First-principles data

SnS2, sheet | MS2 | electron affinity (EA) 5.06 eV
MoSe$_{2}$, two-dimensional crystal, two monolayers in the same orientation, selenium above selenium | PBE+D3(BJ) | electron affinity (EA) 3.89 eV
PtSe2, sheet, two layers, parallel, Se over Pt | hybrid DFT (HSE06) | electron affinity (EA) 4.42 eV
Ga$_{2}$AlBN$_{2}$As$_{2}$ (Pm), superlattice with 1/1 periodicity | DFT-PBEsol | cell volume per atom 14.5 Å3/atom
WMnSr<sub>2</sub>O<sub>6</sub> (Fm-3m, no. 225) | DFT-PBE | maximum local spin moment 3.299 Bohr magnetons; vs observed: WMnSr2O6 (P21/c): ordered moment 4.54 μB (for Mn, 2.4 K, neutron powder diffraction)
Li4Hf2TaV (Pmm2), 1 + 1 superlattice | DFT-PBEsol | crystallographic density D$_{x}$ 7.238 g cm⁻³ | mean nearest-neighbor separation 2.713 Å | cell parameter a 2.799 Å | lattice parameter b 10.55 Å | c 4.788 Å | average distance from Ta to its 12 nearest neighbors 2.942 Å
WMoSe$_{2}$S$_{2}$ (P$\bar{6}$m2), superlattice with 2/2 periodicity | GFN1-xTB (tight binding) (remark: doubtful: it relaxed to a cell whose proportions differ from the given one's by over 8%) | conduction-band effective mass 0.83 m₀
FePt$_{2}$Ni (P4/mmm) | DFT-PBEsol | net spin moment 1.20 μB per atom
AlAg (Pbcm), superlattice with 2/2 periodicity | WC | electronic density of states near the Fermi level (within about 0.4 eV) 0.255 states/eV per atom
Hf$_{2}$Co$_{4}$SiGe (P4/mmm), superlattice with 1/1 periodicity | MACE-MPA-0 (machine-learned potential) | C$_{44}$ 74.77 GPa
ordered Cs$_{0.5}$Rb$_{0.5}$O (Pmmm), superlattice with 2/2 periodicity | MACE-MPA-0+D3(BJ) (machine-learned potential) | bulk elastic modulus 24 GPa
HfTiNb$_{2}$N$_{4}$ (P2/m) | DFT (r2SCAN) | enthalpy of formation -1.59 eV atom⁻¹
PtSSe, sheet, two layers, parallel, Se over Se | DFT (LDA) (remark: doubtful) | electron affinity (EA) 5.58 eV
TiRuRhCo (Pmmm) | DFT-PBEsol | enthalpy of formation -0.36 eV atom⁻¹
ordered In$_{0.5}$Ga$_{0.5}$S, two-dimensional crystal, 2L, θ = 0°, S aligned over a deeper S atom | HSE06+D3(BJ) (remark: doubtful) | electron affinity (EA) 3.95 eV
InBAl$_{2}$Sb$_{2}$AsP (Pm), superlattice with 2/2 periodicity | MACE-MPA-0 (machine-learned potential) | enthalpy of formation -0.01 eV atom⁻¹
rhombohedral BaSrMnWO6 (R-3m, No. 166), superlattice, 2/2 stacking | PET-OMat-S+D3(BJ) (machine-learned potential) | cell volume per atom 13.7 Å3/atom
SnBiSbTe$_{4}$, two-dimensional crystal, 2L, θ = 0°, Te aligned over a deeper Te atom | r²SCAN+rVV10 (remark: doubtful) | electron affinity (EA) 4.51 eV
SrMgZnN2 (P2/c), 2 + 2 superlattice | PET-OMat-S (machine-learned potential) | enthalpy of formation -0.54 eV atom⁻¹
TiMoC (P3m1) | MACE-MPA-0 (machine-learned potential) | cell volume per atom 12.3 Å3/atom
CdCl$_{2}$, two-dimensional crystal, 2L, θ = 0°, Cl aligned over a deeper Cl atom | r²SCAN+rVV10 | electron affinity (EA) 3.99 eV
ordered Hg$_{0.5}$Mg$_{0.5}$Se (P6$_{3}$mc) | DFT (r2SCAN) | harmonic average of the effective mass of holes over crystal directions 0.217 m₀
MgZnCd$_{2}$Te$_{4}$ (P$\bar{4}$m2), superlattice with 2/2 periodicity | HSE06@PBE | calculated band-gap energy 1.94 eV
MnP-type PtGe (Pnma) | MS2 | electronic density of states near the Fermi level (within about 0.4 eV) 0.281 states/eV per atom
CdI2, sheet | PBE+D3(BJ) | ionization potential (IP) 6.27 eV
SnPb (P4/mmm), 1 + 1 superlattice | DFT-PBEsol | calculated band-gap energy 0.00 eV
LiBiTi$_{2}$O$_{6}$ (R3) | DFT-PBEsol | cell volume per atom 11.3 Å3/atom
WS$_{2}$, two-dimensional crystal | DFT-PBE | electron affinity (EA) 3.60 eV
MoS2, sheet, two layers, turned 180°, S over S | PET-OMat-S+D3(BJ) (machine-learned potential) | interlayer binding energy of the bilayer 0.343 J/m^2
Al$_{2}$Ga$_{2}$P$_{3}$As (Pm), superlattice with 2/2 periodicity | AM05 | harmonic average of the effective mass of holes over crystal directions 0.235 m₀
HfSe$_{2}$, two-dimensional crystal, 2L, θ = 0°, Se aligned over a deeper Se atom | PBE0@PBE | calculated E$_{g}$^dir 3.060 eV
WSiGe (Cmmm), superlattice with 1/1 periodicity | r²SCAN+D3(BJ) | electronic density of states near the Fermi level (within about 0.4 eV) 0.153 states/eV per atom